Computed values

Within DFT (LDA), O1-NiO₂ (remark: doubtful) is found to have an average ε∞ of 13.56.
InGa2P3 [P3m1] (+1.5% biaxial strain in the (0001) plane, other dimensions held) was studied in DFT (PBEsol) (remark: doubtful), where its average ε∞ equals 11.62 and its long-wavelength refractive index n∞ averaged over polarisation directions equals 3.409.
Experimentally, unstrained AlSb (F-43m) has an electronic permittivity of 10.24 (300 K). wurtzite AlSb [P63mc] (-0.5% biaxial strain in the (11-20) plane) was studied in DFT (PBEsol) (remark: doubtful), where its average ε∞ equals 11.66.
When Si3N4 (P63/m) is measured, the electronic permittivity is 4. β-Si₃N₄ (starting from the P63 structure) was studied in DFT (PBE), where its average ε∞ equals 4.250.
Within r2SCAN+D3(BJ)-ATM, NbSe₂Br₂ [C2/m, No. 12] (+1.2% isotropic strain within the (001) plane) (remark: doubtful) is found to have an average ε∞ of 6.554 and a long-wavelength refractive index n∞ averaged over polarisation directions of 2.560.
Al₃SbAs₂ [P3m1, No. 156] was studied in DFT (PBEsol) (remark: doubtful), where its average ε∞ equals 10.66.
Within AM05, Tl₃Br₂I [P6̄m2, No. 187] (+0.5% [0001] uniaxial strain) is found to have an average ε∞ of 5.471 and a long-wavelength refractive index n∞ averaged over polarisation directions of 2.339.
Within DFT (PBE), Be2Cd2Se3Te [Pmm2] (remark: doubtful) is found to have an average ε∞ of 7.475 and a long-wavelength refractive index n∞ averaged over polarisation directions of 2.734.
When BiOBr (layered BiOBr, P4/nmm) is measured, the refractive index is 2.2 (nanostructure, at 1550 nm, in the basal plane, spectral ellipsometry). Within DFT (LDA), tetragonal BiOBr [P4/nmm, No. 129] (+2.4% isotropic strain within the (001) plane) is found to have an average ε∞ of 7.354, a long-wavelength refractive index n∞ averaged over polarisation directions of 2.712 and a birefringence Δn (ne − no) of -0.361.
Sn3Ge3N8 [Imm2] was studied in r2SCAN+D3(BJ)-ATM (remark: doubtful), where its average ε∞ equals 6.996 and its long-wavelength refractive index n∞ averaged over polarisation directions equals 2.645.
Experimentally, GaN (zinc blende, F-43m) at ambient pressure has an electronic permittivity of 5.35 (single crystal, 300 K). Experimentally, GaN (zincblende, F-43m) at ambient pressure has a refractive index of 2.5 (at 413 nm). zinc-blende GaN [F-43m] (at 3 GPa) was studied in DFT (PBE), where its average ε∞ equals 6.005, its long-wavelength refractive index n∞ averaged over polarisation directions equals 2.450 and its birefringence Δn (ne − no) equals 0.000.
As measured, BaFCl (P4/nmm) has a refractive index of 1.64 (tetragonal, at 589 nm, single index listed). Within PBE+D4, matlockite-type BaFCl is found to have an average ε∞ of 2.918, a long-wavelength refractive index n∞ averaged over polarisation directions of 1.708 and a birefringence Δn (ne − no) of -0.012.
BiTeCl [P63mc] (+3% biaxial strain in the (0001) plane) was studied in PBE+D3(BJ) (remark: doubtful), where its average ε∞ equals 9.720 and its long-wavelength refractive index n∞ averaged over polarisation directions equals 3.118.
Within DFT (PBEsol), Au2In2SeS3 [C2] (remark: doubtful) is found to have an average ε∞ of 9.446 and a long-wavelength refractive index n∞ averaged over polarisation directions of 3.073.
Measurements on unstrained CdS (wurtzite, P63mc) find an electronic permittivity of 5.4 and a refractive index of 2.506 (at 589 nm, 293 K). Within DFT (PBEsol), wurtzite CdS [P63mc] (-0.75% biaxial strain in the (0001) plane) (remark: doubtful) is found to have an average ε∞ of 6.410 and a long-wavelength refractive index n∞ averaged over polarisation directions of 2.532.
In the lab, Al0.5Ga0.5N (alloy, P63mc) shows an electronic permittivity of 4.4 (film, in the basal plane, infrared ellipsometry). the gallium aluminum nitride GaAlN₂ [P3m1, No. 156] was studied in BLYP, where its average ε∞ equals 4.994, its long-wavelength refractive index n∞ averaged over polarisation directions equals 2.235 and its birefringence Δn (ne − no) equals 0.032.
Zn4Te3S [P-43m] (-0.8% biaxial strain in the (001) plane) was studied in DFT (PBEsol) (remark: doubtful), where its average ε∞ equals 8.586.
Within DFT (PBEsol), MgZnTe2 [P3m1] (+3% biaxial strain in the (11-20) plane) (remark: doubtful) is found to have an average ε∞ of 7.336 and a long-wavelength refractive index n∞ averaged over polarisation directions of 2.708.
Measurements on AlAs (sphalerite, F-43m) at ambient pressure find an electronic permittivity of 8.16 (extrapolated to high frequency). zinc-blende AlAs [F-43m] (at 1 GPa) was studied in DFT (PBEsol), where its average ε∞ equals 9.489.
Within DFT (PBEsol), the strontium titanium nitride SrTiN₂ [P4/nmm, No. 129] (remark: doubtful) is found to have an average ε∞ of 9.730 and a long-wavelength refractive index n∞ averaged over polarisation directions of 3.119.
In the lab, unstrained AlP (cubic, F-43m) shows an electronic permittivity of 7.6. 2H-AlP (+3% [112̄0] uniaxial strain) was studied in DFT (r2SCAN), where its average ε∞ equals 7.405.
Within DFT (PBE), Cd₂PbSSe₂ [P3̄m1, No. 164] (remark: doubtful) is found to have an average ε∞ of 14.15 and a long-wavelength refractive index n∞ averaged over polarisation directions of 3.762.
the magnesium zinc oxide MgZnO₂ [P3m1, No. 156] was studied in DFT (LDA), where its average ε∞ equals 3.796 and its long-wavelength refractive index n∞ averaged over polarisation directions equals 1.948.
Within DFT (PBEsol), CuAlTi2O6 [R3] (-2.25% biaxial strain in the (0001) plane) (remark: doubtful) is found to have an average ε∞ of 9.912 and a long-wavelength refractive index n∞ averaged over polarisation directions of 3.148.
Within DFT (PBEsol), the indium aluminum sulfide InAlS₃ [P6₃/mmc, No. 194] (+1% [112̄0] uniaxial strain) (remark: doubtful) is found to have an average ε∞ of 7.670 and a long-wavelength refractive index n∞ averaged over polarisation directions of 2.769.
Within DFT (PBE), HfSi₅C₆ [P3m1, No. 156] (remark: doubtful) is found to have an average ε∞ of 9.142 and a long-wavelength refractive index n∞ averaged over polarisation directions of 3.024.
CdAs₂O₆ [P3̄1m, No. 162] (+3% isotropic strain within the (0001) plane) was studied in DFT (PBE), where its average ε∞ equals 4.455 and its long-wavelength refractive index n∞ averaged over polarisation directions equals 2.111.
In the lab, GeO2 (P42/mnm) shows an electronic permittivity of 4.4 (along c) and a refractive index of 2.016 (crystalline, 6-coordinated Ge, at 589 nm, mean over crystal directions if anisotropic). rutile GeO₂ [P4₂/mnm, No. 136] was studied in DFT (LDA), where its average ε∞ equals 4.433 and its long-wavelength refractive index n∞ averaged over polarisation directions equals 2.106.
Hf₃Si₃N₈ [Imm2, No. 44] was studied in DFT (r2SCAN), where its average ε∞ equals 6.668 and its long-wavelength refractive index n∞ averaged over polarisation directions equals 2.582.
Within DFT (PBEsol), Al₄As₃Sb [Cm, No. 8] (remark: doubtful) is found to have an average ε∞ of 10.36 and a long-wavelength refractive index n∞ averaged over polarisation directions of 3.219.
As measured, unstrained AlF3 (R-3c) has a refractive index of 1.38 (average index). Within PBE+D3(BJ), α-AlF3 [R-3c] (+3% biaxial strain in the (0001) plane) is found to have an average ε∞ of 1.909, a long-wavelength refractive index n∞ averaged over polarisation directions of 1.382 and a birefringence Δn (ne − no) of -0.004.
Experiment gives KI (Fm-3m) an electronic permittivity of 2.69 (NaCl type) and a refractive index of 1.6666 (B1, at 589 nm). Within DFT (PBE), B1 KI is found to have an average ε∞ of 2.810, a long-wavelength refractive index n∞ averaged over polarisation directions of 1.676 and a birefringence Δn (ne − no) of 0.000.